crystal & space group & case & experimental value & theory & remark & result \\
\hline
MoRu3Co2 & P-6m2 & - & - & HSE & doubtful & formation energy per atom 0.11 eV atom⁻¹ \\
CsNaHgF6 & P3m1 & - & - & r²SCAN & - & formation energy per atom -1.86 eV atom⁻¹ \\
MnAlSn & I4mm & - & - & WC & - & volume 15.2 Å^3/atom \\
orthorhombic H2HgNCl & Pmma, No. 51 & uniaxial strain ε = -1% along [010] & - & HSE06+D3 & - & theoretical band gap 3.89 eV \\
Ag3VS2Se2 & Cmm2 & - & - & GGA-PBEsol & - & bulk elastic modulus 28 GPa \\
hexagonal Al3MnTiHf2 & P6mm, No. 183 & uniaxial strain ε = +2% along [11-20] & - & r²SCAN & doubtful & average lateral strain -0.397 % \\
orthorhombic PbSr3Te4 & Pmmm, No. 47 & - & - & r²SCAN & - & harmonic average of the effective mass of holes over crystal directions 0.237 mₑ \\
cubic InCu4Sc & F-43m, No. 216 & uniaxial strain ε = +2.4% along [001] & - & HSE03 & - & volume 15.0 Å^3/atom \\
tetragonal NiPdZn2 & P4/mmm, No. 123 & - & - & vdW-DF2 & - & volume 14.7 Å^3/atom \\
rhombohedral ZnCd2CaTe4 & R3m, No. 160 & - & - & HSE & - & lowest optical-branch frequency at the BZ center (negative for an imaginary mode) 17.37 1/cm \\
Cs3RbAu2P2 & Pm & - & - & GGA-PBEsol & - & formation energy per atom -0.46 eV atom⁻¹ \\
tetragonal Pt & I4/mmm, No. 139 & - & Pt (Fm-3m): volume = 15.09 Å³/atom (diffraction) & vdW-DF3-opt1 & - & volume 15.4 Å^3/atom \\
monoclinic VScO4 & P2/c, No. 13 & - & - & GGA-PBEsol & - & lowest optical-branch frequency at the BZ center (negative for an imaginary mode) 91.61 1/cm; mean electronic dielectric constant ε_∞ 6.789; average lattice thermal conductivity at room temperature 4.148 W/m·K; directionally averaged lattice thermal conductivity at room temperature without isotope scattering 4.149 W/m·K; polarization-averaged long-wavelength refractive index 2.606 \\
tetragonal ordered In0.6Ga0.4N & I-4m2, No. 119 & - & - & GGA-PBEsol & - & Hill-averaged shear modulus G_H 68.11 GPa; E_VRH 178.0 GPa; single-crystal elastic constant C11 267.2 GPa; single-crystal elastic constant C12 62.26 GPa; single-crystal elastic constant C13 127.5 GPa; single-crystal elastic constant C33 209.8 GPa \\
Pd7Hg & Fm-3m & - & - & PET-MAD-S 1.6 (machine-learned potential) & - & bulk elastic modulus 159 GPa \\
tetragonal WTa2V3C6 & P4mm, No. 99 & - & - & HSE & - & formation energy per atom -0.45 eV atom⁻¹ \\
orthorhombic Zn2MgTe3 & Imm2, No. 44 & - & - & r²SCAN+D3(BJ)-ATM & - & volume 29.8 Å^3/atom \\
tetragonal AgPdY2 & P4/mmm, No. 123 & - & - & HSE & - & N(E) within ~0.2 eV of E_F 0.567 states/eV per atom \\
tetragonal W2C & I4/mcm, No. 140 & - & - & MACE-MPA-0 (machine-learned potential) & - & highest zone-center phonon frequency of the computed cell 386.1 1/cm \\
wurtzite ZnO & P63mc, No. 186 & +6.75% shear deformation between [0001] and [1-100] & - & Tersoff (force field) & - & total energy per atom referenced to zero strain 6.085 meV per atom; shear stress component 1.917 GPa \\
orthorhombic CuLa2 & Pnnm, No. 58 & - & - & MACE-MPA-0 (machine-learned potential) & - & volume 31.5 Å^3/atom \\
hexagonal Hf2GeN & P63/mmc, No. 194 & -1.2% isotropic strain within the (0001) plane & - & r²SCAN & - & N(E) within ~0.2 eV of E_F 0.327 states/eV per atom; total energy per atom referenced to zero strain 2.881 meV per atom; mean in-plane stress σ_∥ (positive = tensile) -2.566 GPa \\
tetragonal VY2AsO8 & I-4m2, No. 119 & - & - & r²SCAN & - & volume 13.2 Å^3/atom \\
Sc4S3O3 & C2 & - & - & r²SCAN & - & bulk elastic modulus 100 GPa \\